First-principles data

Compound	Space group	Case	expt.	Functional	Remark	Result
MoCoGaC	P-6m2	-	-	vdW-DF3-opt1	doubtful: it includes the strain energy of another functional's geometry	energy relative to the P-3m1 phase 11.06 meV per atom
Ni3In	P6_3/mmc	under uniaxial strain of -0.8% in the [0001] direction	-	PBEsol+DMFT	-	largest persistent d-electron local moment in the paramagnet 0.180 μB; largest instantaneous d-shell moment m_inst 1.002 μB; quasi-particle mass in units of the bare band mass 1.863
Ag3RuF7	Cm	-	-	DFT-r2SCAN	-	largest single-site spin moment (m_max) 1.517 μB
Y3LuS4Te2	P-1	P-1-type order, 36% pairs of dissimilar atoms	-	PET-OMAD-S+D3(BJ) (machine-learned potential)	-	total energy with respect to the C2-ordered phase -1.415 meV per atom
Pt10InPb	Pmmm	-	-	DFT-r2SCAN	-	Debye temperature (elastic) 205.1 K
β-PbO	Pbcm	P = 2 GPa	PbO (P4/nmm) at ambient pressure: smallest direct gap = 2.84 eV (300 K, optical absorption)	rev-vdW-DF2	-	theoretical minimum direct band gap 2.014 eV
TiNbC	P3m1	P3m1-type order, 50% pairs of dissimilar atoms	-	HISS	-	density of states within about 0.4 eV of the Fermi energy 0.608 states/eV per atom
CuHf2Sb3	P-4m2	-	volume = 22.03 Å³/atom (diffraction)	rev-vdW-DF2	-	V/N 22 Å³ per atom
CaCe2O4	Fd-3m	-	-	DFT-HSE06	-	theoretical band gap Eg 2.2 eV
ZrTeSe4	C2/m	-1.5% (100) biaxial strain	-	rev-vdW-DF2	doubtful	effective mass of electrons 0.14 m_0
SrCoCdGa2	P4/mmm	-	-	DFT-PBEsol	-	V/N 21 Å³ per atom
Mg3ZnV2O8	R-3m	-	-	DFT-HSE06	-	theoretical band gap Eg 0.0 eV